First-principles data

* CsK$_{2}$Ho(PO$_{4}$)$_{2}$ [P-3m1]: G0W0@r²SCAN (remark: 4f levels left out) calculated QP gap at the G0W0 level 8.43 eV
* pyrite-type MgTe$_{2}$: G0W0@r²SCAN calculated QP gap at the G0W0 level 2.14 eV
* LuAlO3 [Pnma]: G0W0@r²SCAN calculated QP gap at the G0W0 level 8.85 eV
* Y$_{3}$AlO$_{6}$ [Cmc2$_{1}$]: G0W0@r²SCAN calculated QP gap at the G0W0 level 6.77 eV
* Bi$_{4}$Te$_{3}$Se$_{3}$ [Cm]: G0W0@r²SCAN calculated QP gap at the G0W0 level 0.57 eV
* PbMgF4 [Cmc21]: G0W0@r²SCAN calculated QP gap at the G0W0 level 8.14 eV
* La7Ta3W4O30 [R3], against: water: G0W0@r²SCAN calculated QP gap at the G0W0 level 5.26 eV
* RbAgBi2O4 [C2/m], atoms: as cut, against: InP: G0W0@r²SCAN calculated QP gap at the G0W0 level 3.20 eV
* beta-LiAsSe$_{2}$, atoms: as cut: G0W0@r²SCAN calculated QP gap at the G0W0 level 0.96 eV [experiment: band gap 1.11 eV (powder)]
* RbInO [C2/m]: G0W0@r²SCAN calculated QP gap at the G0W0 level 1.87 eV
* BiO2 [C2/c], against: water: G0W0@r²SCAN calculated QP gap at the G0W0 level 2.51 eV [experiment: optical gap 2.0 eV (at an unstated temperature)]
* LaBiO2I2 [Pmma]: G0W0@r²SCAN calculated QP gap at the G0W0 level 4.12 eV
* NaSrSnNbO6 [P21]: G0W0@r²SCAN calculated QP gap at the G0W0 level 5.53 eV
* AsSe2S [P1]: G0W0@r²SCAN calculated QP gap at the G0W0 level 1.03 eV
* tetragonal perovskite SrSnO$_{3}$: G0W0@r²SCAN calculated QP gap at the G0W0 level 4.15 eV [experiment: SrSnO3 (Pnma): band gap 3.88 eV (powder, optical absorption edge)]
* BaSiN$_{2}$ [Cmce]: G0W0@r²SCAN calculated QP gap at the G0W0 level 4.62 eV [experiment: optical gap 4.1 eV (roughly, at an unstated temperature)]
* Y$_{4}$TiSi$_{2}$O$_{9}$F$_{6}$ [Cmcm]: G0W0@r²SCAN calculated QP gap at the G0W0 level 5.70 eV
* MgS [F-43m]: G0W0@r²SCAN calculated QP gap at the G0W0 level 5.59 eV
* KSmS$_{2}$ [R-3m]: G0W0@r²SCAN (remark: 4f levels left out) calculated QP gap at the G0W0 level 3.92 eV
* o-Zr$_{3}$N$_{4}$: G0W0 for the filled bands (from r²SCAN, with r²SCAN's spin-orbit coupling) calculated QP gap at the G0W0 level 1.94 eV, G₀W₀ quasiparticle bandwidth of the highest group of valence bands 5.58 eV, calculated G0W0 band gap minus upper valence band width -3.64 eV [experiment: band gap 1.8 eV (optical absorption)]
* Lu$_{2}$Se$_{2}$S [Fddd]: G0W0@r²SCAN calculated QP gap at the G0W0 level 2.63 eV
* Sr$_{2}$WO$_{5}$ [Pnma], atoms: as cut: G0W0@r²SCAN calculated QP gap at the G0W0 level 4.92 eV [experiment: Sr2WO5 (Pna21): band gap 4.0 eV (powder, UV-vis diffuse reflectance)]
* C [Immm]: G0W0@r²SCAN calculated QP gap at the G0W0 level 1.77 eV [experiment: C (diamond, Fd-3m): band gap 5.4 eV (298 K)]
* β-PbO [Pbcm]: G0W0@r²SCAN calculated QP gap at the G0W0 level 3.04 eV [experiment: band gap 2.8 eV (massicot)]